Ga1 N2 Sc1 [Pmmn, #59] | PBEsol | average ε∞: 9.150 | n_avg (long-wavelength limit, mean over directions): 3.025
S1 Se1 Zn2 [P-4m2, #115] | LDA | average ε∞: 6.769 | n_avg (long-wavelength limit, mean over directions): 2.602
In4AlP5 [R3m] | PBEsol (remark: doubtful) | average ε∞: 10.70 | n_avg (long-wavelength limit, mean over directions): 3.271
Hg1 S2 Se2 Zn3 [Amm2, #38] | PBE+D3 (remark: doubtful) | average ε∞: 7.872
As1 Ga4 P3 [Amm2, #38] | PBEsol (remark: doubtful) | average ε∞: 11.32 | n_avg (long-wavelength limit, mean over directions): 3.365
Al1 Ga1 O6 Y2 [R-3, #148] | PBE | average ε∞: 4.394 | n_avg (long-wavelength limit, mean over directions): 2.096 | refractive index difference ne − no: -0.072
Hf1 O6 Sr2 Ti1 [I4/m, #87] | PBEsol | average ε∞: 5.251 | n_avg (long-wavelength limit, mean over directions): 2.291 | refractive index difference ne − no: 0.020
Au2BrCl [I41md] | r²SCAN | average ε∞: 4.813 | n_avg (long-wavelength limit, mean over directions): 2.194
CaF2 [Fm-3m] | PBEsol | average ε∞: 2.313 | n_avg (long-wavelength limit, mean over directions): 1.521 | refractive index difference ne − no: 0.000; vs experimental value: electronic permittivity 2.04, refractive index 1.434 (average index); CaF2 (Fm-3m): size of the birefringence 0.0025 (evaporated film, from columnar microstructure, optic axis normal to film)
Cl4 Cs1 K3 [Im-3m, #229] | PBE | average ε∞: 2.599 | n_avg (long-wavelength limit, mean over directions): 1.612 | refractive index difference ne − no: 0.000
Ge1 N4 Si1 Zn2 [P21, #4] | PBE | average ε∞: 5.394 | n_avg (long-wavelength limit, mean over directions): 2.323
GaAlN2 [Pmn21] | PBEsol | average ε∞: 5.130 | n_avg (long-wavelength limit, mean over directions): 2.265; vs experimental value: Al0.5Ga0.5N (alloy, P63mc): electronic permittivity 4.4 (film, in the basal plane, infrared ellipsometry)